Calculated properties

[GGA-PBEsol] monoclinic Lu4N2O3 [C2/m, No. 12], constrained to the La4N2O3 lattice: calculated band gap = 1.4 eV
[HSE] hexagonal Zr2OS [P63/mmc, No. 194]: calculated band gap = 0.0 eV
[optB86b-vdW] Pt3Rh [Pm-3m]: calculated band gap = 0.0 eV
[PBE0] triclinic ordered Al2Se0.5S2.5 [P1, No. 1]: calculated band gap = 4.7 eV
[HSE] orthorhombic FrLiMgTeSe [C2221, No. 20]: calculated band gap = 3.2 eV
[M06-HF] trigonal MgZn2Se3 (magnesium zinc selenide) [P3m1, No. 156]: calculated band gap = 7.7 eV
[r²SCAN] FrInS2 [C2/c]: calculated band gap = 2.8 eV
[HISS] cubic Cu-Pd-In compound CuPd2In [Fm-3m, No. 225]: calculated band gap = 0.0 eV
[evGW0@PBEsol] tetragonal KN3 [I4/mcm], -3% uniaxial strain along [100]: calculated band gap = 7.4 eV
[HSE] tetragonal ordered Sc2Si0.5Ge0.5S [I-4m2, No. 119]: calculated band gap = 0.0 eV
[r2SCAN+rVV10] rhombohedral aluminum monotelluride [R3m, No. 160], under 4 GPa: calculated band gap = 0.7 eV
[HSE] SrPdAuSi2 [I-4m2], +1.2% uniaxial strain along [110]: calculated band gap = 0.0 eV
[sX-LDA] Na2PdH6 [Fm-3m]: calculated band gap = 3.1 eV
[HSE12s] chalcopyrite zinc silicon phosphide, ε = -3% along [110], all other strain components zero: calculated band gap = 1.9 eV; vs experiment: unstrained ZnSiP2 (I-42d): band gap 2.07 eV (experimental pseudodirect gap quoted from Landolt-Börnstein)
[HSE] orthorhombic LaBiAl2O6 (lanthanum bismuth aluminum oxide) [Imm2, No. 44]: calculated band gap = 4.8 eV
[optB88-vdW] Zn2LaInSi [I4mm], on the lattice of Mg2LaInSi: calculated band gap = 0.0 eV
[HSE] monoclinic SbAlPAs [Cc, No. 9]: calculated band gap = 0.0 eV
[r2SCAN+SOC] orthorhombic Ti2AgB2 (titanium silver boride) [Cmmm, No. 65]: calculated band gap = 0.0 eV
[r2SCAN+D3(BJ)] trigonal Hf2TaS2Se4 [P3m1, No. 156]: calculated band gap = 0.0 eV
[r2SCAN+D4] cubic ordered Cd0.25Zn0.75Se [P-43m, No. 215]: calculated band gap = 1.6 eV; vs experiment: Cd0.25Zn0.75Se (alloy, F-43m): band gap 2.46 eV (film, 15 K, photoluminescence)
[rev-vdW-DF2] Zr2TaSiC4 [P3m1], +3% biaxial strain in the (11-20) plane: calculated band gap = 0.0 eV
[LAK] tetragonal ZnAl2GeN4 [I-42m, No. 121]: calculated band gap = 3.8 eV
[HSE] CuAgZnGeS4 [I-4], on the lattice of CuAgZnSnS4: calculated band gap = 1.4 eV
[DFT-LDA] tetragonal ordered Ba0.5Sr0.5TaO3 [P4/mmm, No. 123], sheared by +3.6% between the [001] and [110] axes: calculated band gap = 0.0 eV
[HISS] monoclinic ordered Sn2Te2Se0.5S0.5 [P2/m, No. 10]: calculated band gap = 0.0 eV
[GGA-PBEsol] tetragonal SrPdCl4 (strontium palladium chloride) [I4/mcm, No. 140]: calculated band gap = 0.8 eV
[HSE03] 1T-titanium disulfide: calculated band gap = 0.4 eV; vs experiment: band gap 0.2 eV (approximate, degenerate semiconductor)
[revPBE0] Ga3B2Sb5 [Imm2]: calculated band gap = 1.3 eV
[LDA+U] Ca6TiO8 [Fm-3m]: calculated band gap = 3.7 eV
[HISS] orthorhombic NaAu2PSe4 [I222, No. 23], under 1.5 GPa: calculated band gap = 2.0 eV
[GGA-PBEsol] tetragonal Fr2MnI2Cl4 [I4/mmm, No. 139], -1% (001) biaxial strain (remark: doubtful: the gap is so narrow that the bands may be crossed or inverted): calculated band gap = 0.1 eV
[HSE] CsLi5Bi2 [P3m1]: calculated band gap = 0.3 eV